Computed values

formula & symmetry & system & method & result & expt. \\
\hline
TaSbO5 & Pm, No. 6 & +2.4% uniaxial strain along [010] & GGA-PBE & lattice parameter along the a axis 3.887 Å; cell length b 3.955 Å; unit-cell parameter c 6.852 Å; crystal density 6.290 g/cm³; mean nearest-neighbour distance 1.958 Å; shortest Sb–X distance (X in the first shell) 1.961 Å & - \\
Al2Co15Pr2 & R-3m, No. 166 & - & GGA-PBE & lattice parameter along the a axis 8.422 Å; unit-cell parameter c 12.33 Å & - \\
Sn2ZnO3 & - & two-dimensional structure & GGA-PBE & lattice parameter along the a axis 5.509 Å; cell length b 16.62 Å; mean nearest-neighbour distance 2.136 Å; separation of the outermost nuclei along the surface normal 2.309 Å & - \\
ordered Si0.5Ge0.5 & Iba2, No. 45 & +1.2% biaxial strain in the (001) plane & GGA-PBEsol & lattice parameter along the a axis 6.850 Å; cell length b 6.852 Å; unit-cell parameter c 6.723 Å; crystal density 4.240 g/cm³; mean nearest-neighbour distance 2.397 Å; shortest Si–X distance (X in the first shell) 2.392 Å & - \\
half-Heusler yttrium platinum bismuthide & - & - & GGA-PBEsol & lattice parameter along the a axis 6.649 Å; crystal density 11.14 g/cm³; mean nearest-neighbour distance 2.879 Å; shortest Pt–X distance (X in the first shell) 2.879 Å; maximum first-shell bond length around platinum 2.879 Å & a = 6.64 Å (half-Heusler (MgAgAs type), single crystal, X-ray diffraction) \\
Ni2CoRuSi8 & R3m, No. 160 & at 2 GPa & GGA-PBEsol & lattice parameter along the a axis 3.790 Å; unit-cell parameter c 37.96 Å; crystal density 5.297 g/cm³; mean nearest-neighbour distance 2.304 Å; shortest Ru–X distance (X in the first shell) 2.367 Å; maximum first-shell bond length around ruthenium 2.494 Å & - \\
willemite-II Si3N4 & I-43d & at 10 GPa & GGA-PBE & lattice parameter along the a axis 6.408 Å; crystal density 3.541 g/cm³; mean nearest-neighbour distance 1.735 Å; shortest N–X distance (X in the first shell) 1.735 Å; maximum first-shell bond length around nitrogen 1.735 Å; relative change in volume ΔV/V0 -3.641 % & Si3N4 (phase not stated) at ambient pressure: density = 3.18 g/cm³ (whiskers) \\
ordered Sn0.5Si0.5O2 & P2, No. 3 & +1.5% uniaxial strain along [100] & GGA-PBEsol & lattice parameter along the a axis 5.825 Å; cell length b 5.230 Å; unit-cell parameter c 8.369 Å; crystal density 4.160 g/cm³; mean nearest-neighbour distance 1.720 Å; shortest Si–X distance (X in the first shell) 1.626 Å & - \\